Simulation summary

HSE predicts that hexagonal Na6ZnO4 (#186) has a calculated band gap of 3.18 eV. HSE predicts that tetragonal BaLa2In2O7 (#136) has a calculated band gap of 4.10 eV. r²SCAN predicts that monoclinic Zr2Ta2O9 (#10) has a calculated band gap of 3.21 eV. r²SCAN gives orthorhombic VCr2C2 (#63) a calculated band gap of 0.00 eV. HSE gives cubic barium metastannate a calculated band gap of 2.61 eV. Measurements on BaSnO3 (Pm-3m) find a band gap of 3.0 eV (perovskite, approximate). HSE predicts that Bi2CdTe4 (R-3m) has a calculated band gap of 0.91 eV. G0W0 with spin-orbit coupling gives orthorhombic TiSnO4 (#65) a calculated band gap of 3.66 eV. HSE predicts that In6S7 (Pmmn) has a calculated band gap of 2.14 eV. When In6S7 (P21/m) is measured, the band gap is 0.93 eV (optical band-edge spectroscopy). optB86b-vdW predicts that trigonal Ta2BS2 (#164) has a calculated band gap of 0.00 eV. HSE predicts that orthorhombic CsB2As4 (#23) has a calculated band gap of 1.38 eV. HSE gives CdZnSb4 (F222) a calculated band gap of 0.35 eV. r2SCANh gives Cd3Ga2Ti3O12 (P1) a calculated band gap of 3.97 eV. HSE gives rhombohedral SrSnN2 (#166) a calculated band gap of 2.22 eV. HSE gives Hf(SeO3)2 (P-3) a calculated band gap of 5.25 eV. HSE gives wurtzite aluminium antimonide a calculated band gap of 1.65 eV. Measurements on AlSb (zincblende, F-43m) find a band gap of 1.58 eV (300 K). HSE06+D3 gives zinc-blende scandium monophosphide a calculated band gap of 2.38 eV. As measured, ScP (Fm-3m) has a band gap of 1.1 eV (p to d gap). r2SCAN+U predicts that tetragonal La2MnO4 (#138) has a calculated band gap of 1.16 eV. HSE predicts that monoclinic CuAu3Ga2Al2Te8 (#3) has a calculated band gap of 0.92 eV. r²SCAN predicts that orthorhombic Ca3ReN3 (#63) has a calculated band gap of 0.00 eV. HSE predicts that monoclinic MoTeCl3O2F3 (#8) has a calculated band gap of 4.25 eV. HSE predicts that monoclinic Sn4Se3S (#6) has a calculated band gap of 0.99 eV. In experiments on Sn4Se3S (alloy, Pnma), the band gap is 0.99 eV (77 K). r2SCANh predicts that SrMg3SnN4 (P42/m) has a calculated band gap of 2.63 eV. HSE predicts that hexagonal PbLaY3Ge3O13 (#173) has a calculated band gap of 5.41 eV. r2SCAN+rVV10 predicts that K2Te3 (Pnma) has a calculated band gap of 0.82 eV.